r2SCAN+rVV10 gives the (11-20) surface of Cs6PdI4 (R-3c) a surface energy per unit area of 0.1 J m⁻². r²SCAN gives titanium ruthenium aluminum germanide (Ti3Ru6AlGe2) (Immm) a shear modulus G of 123 GPa and a Young's modulus of elasticity of 315 GPa. r²SCAN gives Al2F7Lu2S2 (I4/mmm) a net magnetization of 0.0 μ_B/atom. r²SCAN predicts that the (112) facet of AsLaMn2N (Cmcm) (remark: on (112), nearest to La and Mn) has a dissociation barrier of adsorbed NH3 (r2SCAN) of 0.74 eV and an energy of the NH3 dissociation transition state with the r2SCAN functional of -0.08 eV. r²SCAN gives Li2MgAl20 intermetallic (I4/mmm) a net magnetization of 0.0 μ_B/atom. r²SCAN predicts that ordered Mg0.5Hg0.5O (P63/mmc) has a mass density of 8.00 g/cm^3, a ΔE vs. competing phases of -2 meV per atom and a cohesive energy (E_coh) of 3.65 eV atom⁻¹. r2SCAN+rVV10 gives AlIrI2Br4 (C2/c) a mass density of 5.66 g/cm^3, a ΔE vs. competing phases of 8 meV per atom and a cohesive energy (E_coh) of 3.27 eV atom⁻¹. r2SCAN+rVV10 gives HfZr2Se2 (I4/mmm) an E_f of -1.2 eV atom⁻¹. HSE gives Ba2TiO4 (P21/c) a computed band-gap energy of 5.8 eV. r2SCAN+rVV10 gives BeFeRb2Te4Zn (I222) a net magnetization of 0.0 μ_B/atom. r²SCAN gives the (011) surface of Pd2GaSi (P21) a surface energy per unit area of 0.9 J m⁻². r2SCAN+rVV10 gives Br4Cl2Na2Th (P42/mnm) a mass density of 3.89 g/cm^3, a ΔE vs. competing phases of 39 meV per atom and a cohesive energy (E_coh) of 3.94 eV atom⁻¹. r²SCAN predicts that ordered In1.5Al0.5O3 (Pnma) has an E_f of -2.1 eV atom⁻¹. r²SCAN predicts that the (310) surface of HfZr2Ni2 (P4/mbm) (no spin) has a surface energy per unit area of 2.0 J m⁻². HSE predicts that NO5SiTm2Y (Cmc21) (remark: 4f levels left out) has a computed band-gap energy of 5.1 eV. r²SCAN predicts that the (101) facet of dysprosium indium oxide (DyIn3O6) (Pcca) has a surface energy per unit area of 1.3 J m⁻². r²SCAN gives As4PdTe8Ti8 (R3m) a mass density of 5.95 g/cm^3, a ΔE vs. competing phases of 53 meV per atom, a cohesive energy (E_coh) of 4.23 eV atom⁻¹ and a N(E_F) of 0.43 per eV per atom. the study of adsorption in HSE06+D4 (starting from r2SCAN's structures) predicts that the (20-1) facet of cerium titanium oxide (CeTi2O6) (C2/m) has an energy change on hydrogen adsorption using the HSE06 hybrid functional with Grimme's D4 dispersion of -1.31 eV. r2SCAN+rVV10 gives Rh4SbAs3 (Pm) a net magnetization of 0.0 μ_B/atom. In the lab, O6V2Zn (C2/m) shows a bulk modulus of 129 GPa (monoclinic ambient phase, 300 K, high-pressure synchrotron powder XRD). r2SCAN+U gives brannerite-type O6V2Zn a K_0 of 62 GPa. Measurements on CsNO3 (P31) find a bulk modulus of 19.2 GPa. r2SCAN+rVV10 gives CsNO3 (Pnma) a K_0 of 25 GPa. HSE gives CuK2SbSe4 (I-4) a computed band-gap energy of 1.6 eV. optB86b-vdW predicts that ThPa2Te9 (P-1) has a mass density of 7.85 g/cm^3 and a N(E_F) of 0.222 per eV per atom. HSEsol gives Ge15Sb32SnSrZn15 (P-4) a computed band-gap energy of 0.0 eV.